Computed values

Compound  Space group  System  Theory  Remark  Result  observed
Li4P2Se6  C2/m  -  r²SCAN+rVV10  -  total magnetic moment per atom 0.00 Bohr magnetons per atom  -
orthorhombic palladium selenide Pd₁₇Se₁₄  Cmmm  -  PBEsol  -  ΔEf -0.27 eV/atom  -
Fe24TeS47  Pm  -  r2SCAN  -  ΔEf -0.49 eV/atom  -
monoclinic RbLaGeSeS₃  P2₁  -  a learned potential, on slabs that it relaxed and DFT didn't  -  area-weighted surface energy of the Wulff shape (MLIP-relaxed slabs, no DFT relaxation) 0.36 J/m²; area fraction of the dominant facet family in the Wulff shape (MLIP-relaxed slabs, no DFT relaxation) 42 %; Wulff shape flatness (MLIP-relaxed slabs, no DFT relaxation) 2.23; elongation of the Wulff polyhedron based on surface slabs relaxed by a machine-learned force field instead of DFT 1.08; Wulff shape sphericity (MLIP-relaxed slabs, no DFT relaxation) 0.82  -
rhombohedral magnesium hafnate  R3̄  -  r²SCAN+U, scaled to measurement  -  r²SCAN+U emission energy Eem of Mn²⁺ 1.93 eV  -
monoclinic neodymium aluminum nitride Nd₂AlN₃  C2/c  -  HSE06  4f levels left out  calculated Eg 2.26 eV  -
wurtzite-derived Zn₃MoN₄  -  -  r²SCANh  -  calculated smallest valence-to-conduction band separation at the same k-point 3.49 eV; calculated band gap with SOC 3.21 eV; ρ_calc 5.99 g/cm^3; energy relative to the most stable decomposition products -127 meV per atom  -
tetragonal iron cobalt germanide FeCo₅Ge₂  P4/mmm  -  r2SCAN  -  ΔEf -0.11 eV/atom  -
rhombohedral Zr₃C₂Bi₂  R3̄m  -  r2SCAN  -  bulk modulus K 59 GPa  -
K2TeOF4  Cmcm  -  r²SCAN+rVV10  -  volume 16.8 Å3/atom  volume = 17.95 Å³/atom (diffraction)
tetragonal intermetallic InGa₃  I4̄2d  -  r²SCAN+rVV10  -  volume 20.3 Å3/atom  -
tetragonal Li₂Ca₂IF₅  P4/nmm  -  r2SCAN  -  volume 14.8 Å3/atom  -
tetragonal intermetallic TaNi₅Be₂  P4/mmm  -  r2SCAN  -  ΔEf -0.35 eV/atom  -
10H-SiC  P3m1  -  HSE06  -  calculated smallest valence-to-conduction band separation at the same k-point 4.12 eV; ρ_calc 3.24 g/cm^3; energy relative to the most stable decomposition products -276 meV per atom  SiC (cubic, F-43m): smallest direct gap = 6.0 eV (300 K); SiC (phase not stated): density = 3.16 g/cm³ (ceramic, 293 K, sintered)
Bi2Mg16Cd7Te23  P1  (100) surface  r2SCAN  -  surface energy σ 0.32 J/m²  -
orthorhombic yttrium orthoferrite  Pnma  -  r²SCAN+U  -  shear modulus 91 GPa; Young's modulus 236 GPa  -
monoclinic magnesium cadmium oxide Mg₅CdO₆  C2/m  -  r2SCAN  -  shear modulus 108 GPa; Young's modulus 265 GPa  -
Ba2Sr2Ca2H7Cl4F  Pmm2  -  r²SCAN+U ΔSCF, scaled to measurement  -  estimated lowest 4f→5d absorption energy of Ce³⁺ 2.00 eV  -
rhombohedral Ba₄SrH₄(CN₂)₃  R3̄m  -  r2SCAN  -  total magnetic moment per atom 0.00 Bohr magnetons per atom  -
B20 RuGe  P213  (210) surface  r2SCAN  -  surface energy σ 1.80 J/m²  -
triclinic calcium zinc aluminum telluride Ca₃Zn₃Al₁₀Te₂₀  P1  -  r2SCAN  -  volume 31.5 Å3/atom  -
tetragonal Ac₅Ni₆Rh₄B₁₀C₅  I4/mmm  -  r2SCAN  -  ρ_calc 8.93 g/cm^3; energy relative to the most stable decomposition products 34 meV per atom; cohesive energy per atom 6.03 eV/atom; density of states at the Fermi energy 0.22 per eV per atom  -
orthorhombic gallium aluminum antimonide GaAl₃Sb₄  Pmn2₁  -  r²SCAN+rVV10  -  shear modulus 32 GPa; Young's modulus 81 GPa  -
tetragonal calcium tin telluride Ca₄Sn₃Te₇  I4/mmm  -  HSE06 with spin-orbit coupling  -  calculated Eg 0.58 eV  -
orthorhombic germanium monosulfide  Pnma  -  r2SCAN  -  ρ_calc 4.02 g/cm^3; energy relative to the most stable decomposition products 53 meV per atom; cohesive energy per atom 3.67 eV/atom  density = 4.24 g/cm³ (single crystal, 298 K), cohesive energy = 715 kJ/mol (heats of formation)
trigonal yttrium silver copper selenide Y₃AgCu₂Se₆  P31m  -  r2SCAN  -  calculated smallest valence-to-conduction band separation at the same k-point 1.80 eV  -
trigonal magnesium cobalt germanide Mg₄Co₇Ge  P3̄m1  -  r2SCAN  the magnetic order is undecided  total magnetic moment per atom 0.00 Bohr magnetons per atom  -
monoclinic MoTeO₆  P2₁  (111) surface  r²SCAN+U  may be polar  surface energy σ 0.81 J/m²  -
Ag2MgGeS4  I-4  -  r²SCAN+rVV10  -  volume 22.1 Å3/atom  -
monoclinic gallium antimonate  P2₁/c  -  r2SCAN  -  ΔEf -1.78 eV/atom  -
triclinic ytterbium zirconium titanium oxide Yb₄Zr₃TiO₁₂  P1̄  -  r2SCAN  -  shear modulus 84 GPa; Young's modulus 218 GPa  -
monoclinic intermetallic Pt₂CoGa  P2/m  -  r2SCAN  the magnetic order is undecided  max. atomic moment 2.13 μ_B; Js 0.47 T; absolute DOS spin polarization at EF 48 %; FM stabilisation energy against the most favourable competing order 1.9 meV per magnetic atom  -